Measurements on MnPt (P4/mmm) find a = 2.726, c = 3.712 Å (diffraction). When CuAu-I-type platinum manganese is calculated with revTPSS, the lattice parameter along the a axis is 2.773 Å and the unit cell dimension c is 3.675 Å. Measurements on Mn3Ge (P63/mmc) find a = 5.347 Å (D0_19, composition Mn3.4Ge). We ran DFT (PBEsol) on hexagonal Mn$_3$Ge and found that its lattice parameter along the a axis is 5.080 Å and its unit cell dimension c is 4.138 Å. In the lab, FeBr2 (P-3m1) shows a = 3.74, c = 6.17 Å (CdI2 type). When FeBr2 (P-3m1) is calculated with optB88-vdW, the lattice parameter along the a axis is 3.712 Å and the unit cell dimension c is 6.190 Å. Experiment gives Ir2La (Fd-3m) a = 7.688 Å (C15 Cu2Mg type). We ran optB86b-vdW on Ir$_2$La (Fd$\bar{3}$m) and found that its lattice parameter along the a axis is 7.688 Å. Measurements on Ba4Ru3O10 (Cmce) find a = 5.782, b = 13.279, c = 13.088 Å (300 K, neutron powder diffraction, on the paper's own axes). When Ba4Ru3O10 (Cmce) is calculated with B3LYP, the lattice parameter along the a axis is 5.857 Å, the b-axis length is 13.353 Å and the unit cell dimension c is 13.282 Å. In experiments on TiBr4 (Pa-3), a = 11.25 Å (cubic, SnI4 type). When cubic titanium tetrabromide is calculated with optB86b-vdW, the lattice parameter along the a axis is 11.106 Å. Measurements on Co2FeSi (Fm-3m) find a = 5.658 Å (L2_1). We ran rVV10 on Co2FeSi (Fm-3m) and found that its lattice parameter along the a axis is 5.643 Å. In the lab, SbO2 (Pna21) shows a = 5.434, b = 4.809, c = 11.779 Å (diffraction, on the paper's own axes). We ran HSE06+D3 on alpha-antimony tetroxide and found that its lattice parameter along the a axis is 5.399 Å, its b-axis length is 4.781 Å and its unit cell dimension c is 11.712 Å.